DFT results

Zn2SeTe [P4/mmm] was studied in vdW-DF2 (remark: without LO-TO splitting), where its top optical phonon equals 139 cm-1. CdMg2SeTe2 [C222, #21] (on the lattice of CdMg2STe2) was studied in HSE06 hybrid DFT (remark: without LO-TO splitting), where its top optical phonon equals 314 cm-1. Within HSE06 hybrid DFT, NbGa3 [I4/mmm, #139] (+1.6% uniaxial strain along [001]) (remark: without LO-TO splitting) is found to have a top optical phonon of 251 cm-1. Experiment gives unstrained SiS2 (bulk chain structure of edge-sharing tetrahedra, Ibam) a highest zone-centre phonon of 630 cm⁻¹ (Raman). orthorhombic SiS2 (+3% uniaxial strain along [100], other dimensions held) was studied in PET-MAD-S 1.6+D3(BJ) (machine-learned potential) (remark: without LO-TO splitting), where its top optical phonon equals 627 cm-1. MgTlO6I [P312] (at 4 GPa) was studied in DFT-LDA (remark: without LO-TO splitting), where its top optical phonon equals 719 cm-1. AgAuSn2 [P4/mmm, #123] (on the lattice of AgInSn2) was studied in HSEsol (remark: without LO-TO splitting), where its top optical phonon equals 78 cm-1. Within GFN1-xTB (tight binding), MgBi2Te4 [R-3m, #166] (remark: without LO-TO splitting) is found to have a top optical phonon of 241 cm-1. MoN [P63/mmc, #194] (+1.2% biaxial strain in the (10-10) plane) was studied in HSE06 hybrid DFT (remark: without LO-TO splitting), where its top optical phonon equals 619 cm-1. SeO2 [Pmc21, #26] was studied in rVV10 (remark: without LO-TO splitting), where its top optical phonon equals 856 cm-1. Within DFT (PBEsol), CoSn2 [I4/mcm, #140] (+2.4% uniaxial strain along [100]) (remark: without LO-TO splitting) is found to have a top optical phonon of 227 cm-1. GeSi5C2 [Pmm2, #25] (+1.2% uniaxial strain along [100]) was studied in GFN1-xTB (tight binding) (remark: without LO-TO splitting), where its top optical phonon equals 547 cm-1. HfPtAuCu [I-4m2, #119] was studied in DFT (PBEsol) (remark: without LO-TO splitting), where its top optical phonon equals 161 cm-1. TaNb2Cr2Mo [Cmmm, #65] (+1.2% biaxial strain in the (010) plane) was studied in CHGNet 0.3.0 (machine-learned potential) (remark: without LO-TO splitting), where its top optical phonon equals 246 cm-1. CsLiGa2S4 [I-4, #82] was studied in r2SCAN meta-GGA (remark: without LO-TO splitting), where its top optical phonon equals 365 cm-1. CoZnSi [P21/m] was studied in DFT (PBEsol) (remark: without LO-TO splitting), where its top optical phonon equals 456 cm-1. Within r2SCAN meta-GGA, CuAl3P2Se2 [P-4m2, #115] (+2% biaxial strain in the (001) plane, other dimensions held) (remark: without LO-TO splitting) is found to have a top optical phonon of 433 cm-1. Within r2SCAN meta-GGA, YZrB4 [P6/mmm, #191] (remark: without LO-TO splitting) is found to have a top optical phonon of 740 cm-1. Cd3Pt4Hg [I4/mmm] was studied in PET-OMAD-S (machine-learned potential) (remark: without LO-TO splitting), where its top optical phonon equals 173 cm-1. Hg3ZnSe4 [R3m] was studied in Stillinger-Weber (force field) (remark: without LO-TO splitting), where its top optical phonon equals 311 cm-1. NaIrSe2 [R-3m, #166] was studied in PET-OMat-S+D3(BJ) (machine-learned potential) (remark: without LO-TO splitting), where its top optical phonon equals 219 cm-1. Within DFT (PBEsol), Pb2SeTe [R-3m] (+1.5% biaxial strain in the (0001) plane) (remark: without LO-TO splitting) is found to have a top optical phonon of 134 cm-1. Within HSE06+D3(BJ), AuF2 [Cmce, #64] (remark: without LO-TO splitting) is found to have a top optical phonon of 512 cm-1. Within r2SCAN meta-GGA, GaAlN2 [P4/nmm, #129] (at 2 GPa) (remark: without LO-TO splitting) is found to have a top optical phonon of 758 cm-1. Hg2Cd2Se3Te [Pm, #6] (+0.75% biaxial strain in the (100) plane) was studied in DFT (PBEsol) (remark: without LO-TO splitting), where its top optical phonon equals 184 cm-1. Within DFT (PBEsol), Cd3Al3Sb3SO2 [Cm, #8] (remark: without LO-TO splitting) is found to have a top optical phonon of 665 cm-1. Sn5GeSi3C3 [Cm, #8] (-1% biaxial strain in the (010) plane) was studied in DFT (PBEsol) (remark: without LO-TO splitting), where its top optical phonon equals 589 cm-1. Within PET-OMAD-S+D3(BJ) (machine-learned potential), KLiBe2Sb2 [P-3m1, #164] (remark: without LO-TO splitting) is found to have a top optical phonon of 478 cm-1. K2CdBr2Cl2 [C2/m, #12] (-2.25% biaxial strain in the (001) plane) was studied in HSE06 hybrid DFT (remark: without LO-TO splitting), where its top optical phonon equals 225 cm-1. Nb3MoRu2 [Cmmm] was studied in PET-MAD-S 1.6 (machine-learned potential) (remark: without LO-TO splitting), where its top optical phonon equals 229 cm-1. Within MACE-MPA-0 (machine-learned potential), CaSc2ZrO6 [R-3] (remark: without LO-TO splitting) is found to have a top optical phonon of 668 cm-1. Within HSE06 hybrid DFT, SrLaAgSeTe2 [Cmcm, #63] (remark: without LO-TO splitting) is found to have a top optical phonon of 151 cm-1. RbSiH3 [P21/m, #11] was studied in PET-OMAD-S (machine-learned potential) (remark: without LO-TO splitting), where its top optical phonon equals 1855 cm-1.